First-principles data

| Crystal | Space group | System | Method | Remark | Result | expt. |
|---|---|---|---|---|---|---|
| monoclinic Al$_{2}$PAs | Pm, #6 | +0.8% uniaxial strain parallel to [010] | HSE06@PBE | - | theoretical bandgap energy 2.01 eV | - |
| monoclinic CrPdOSe | Pm, #6 | +3% uniaxial strain parallel to [100] | LDA | - | longest O–X distance (X = first-shell neighbor) 2.026 Å; mean strain normal to the load axis -0.658 % | - |
| orthorhombic Sr$_{2}$CaTi$_{3}$O$_{9}$ | Cmmm, #65 | +1% uniaxial strain parallel to [010] | PBE | - | theoretical bandgap energy 1.87 eV | - |
| TiMoC2 | R-3m | - | SevenNet-l3i5 (machine-learned potential) | - | atomic volume 10.3 Å^3/atom | - |
| cubic AgS | F$\bar{4}$3m, #216 | - | PBE+D3(BJ) | - | atomic volume 22.3 Å^3/atom | - |
| rhombohedral CdPSe$_{3}$ | R$\bar{3}$, #148 | biaxial ε$_{∥}$ = +1%, (0001) plane | rev-vdW-DF2 | - | atomic volume 25.3 Å^3/atom | - |
| CaFe2S4 | I41/amd | - | revPBE | - | largest atomic spin magnetic moment 1.463 Bohr magnetons | - |
| trigonal LaYO$_{3}$ (lanthanum yttrium oxide) | P3m1, #156 | biaxial ε$_{∥}$ = +2.4%, (0001) plane | PBEsol | - | atomic volume 14.9 Å^3/atom | - |
| cubic perovskite CaNbO3 | Pm-3m | - | PBE | - | calculated density 4.619 g/cc; mean nearest-neighbour distance 2.178 Å; length of lattice vector a 4.022 Å; ⟨d$_{NN}$⟩ (Ca site, 12-fold coordination) 2.844 Å | - |
| orthorhombic Sc$_{2}$InAl$_{3}$N$_{6}$ | Amm2, #38 | - | PET-MAD-S 1.6 (machine-learned potential) | - | ΔH$_{f}$ -1.32 eV atom⁻¹ | - |
| orthorhombic Pt$_{2}$GeSi | Pmn2$_{1}$, #31 | biaxial ε$_{∥}$ = +1%, (010) plane | SevenNet-l3i5 (machine-learned potential) | - | atomic volume 16.3 Å^3/atom | - |
| Ti2VCN2 | P-3m1 | - | PET-OMat-S (machine-learned potential) | - | bulk modulus K 271 GPa | - |
| Ga$_{2}$SeS | - | 2D form | r2SCAN | doubtful | conduction-band effective mass 0.46 m_0 | - |
| triclinic MgTiS$_{3}$ | P1, #1 | +1.5% [100]/[010] shear strain | HSE06 | doubtful: the differences between the cells may be largely numerical noise or rounding | theoretical bandgap energy 0.93 eV | - |
| tetradymite-type Bi$_{2}$Se$_{2}$Te | - | -0.8% uniaxial strain parallel to [11$\bar{2}$0] | PET-MAD-S 1.6+D3(BJ) (machine-learned potential) | - | atomic volume 30.6 Å^3/atom | unstrained Bi2Se2Te (R-3m): volume 29.43 Å³/atom (diffraction) |
| monoclinic PdNi$_{7}$Si$_{8}$ | Cm, #8 | biaxial ε$_{∥}$ = -3%, (001) plane | r2SCAN | - | theoretical bandgap energy 0.00 eV | - |
| cassiterite (tin dioxide) | - | uniaxially strained by +3% along [001], zero transverse strain | LDA | - | strain energy 12.96 meV per atom; σ (uniaxial, tension positive) 11.40 GPa | - |
| trigonal Zr$_{3}$V$_{3}$C$_{4}$ | P3m1, #156 | - | PBEsol | - | atomic volume 12.9 Å^3/atom | - |
| TaS2 | - | sheet, +2% biaxial strain in its plane | PBEsol | doubtful | strain energy 9.307 meV per atom | - |
| orthorhombic LiPbAlBi$_{2}$ | Pmmm, #47 | biaxial ε$_{∥}$ = +3.6%, (001) plane | PBEsol | - | strain energy 5.431 meV per atom; mean in-plane stress σ$_{∥}$ (positive = tensile) 0.751 GPa | - |
| monoclinic TaPtS$_{4}$ | P2/m, #10 | - | rev-vdW-DF2 | - | DOS within ~0.2 eV of E$_{F}$ 0.569 states/eV per atom | - |
| trigonal Ga$_{3}$P$_{2}$As | P3m1, #156 | - | PBEsol | - | length of lattice vector a 3.896 Å; c-axis length 9.543 Å; calculated density 4.580 g/cc; mean nearest-neighbour distance 2.367 Å; shortest Ga–X distance (X in the first shell) 2.351 Å; longest Ga–X distance (X = first-shell neighbor) 2.445 Å | - |
| rhombohedral In$_{2}$PSb | R3m, #160 | - | SevenNet-l3i5 (machine-learned potential) | - | G$_{VRH}$ 18.90 GPa; E$_{Hill}$ 49.48 GPa; stiffness matrix element C11 68.26 GPa; stiffness matrix element C12 29.95 GPa; stiffness matrix element C13 27.98 GPa; stiffness matrix element C33 80.48 GPa | - |
| monoclinic Ge$_{5}$C$_{3}$ | Cm, #8 | biaxial ε$_{∥}$ = +1.5%, (001) plane | PET-MAD-S 1.6 (machine-learned potential) | - | atomic volume 14.8 Å^3/atom | - |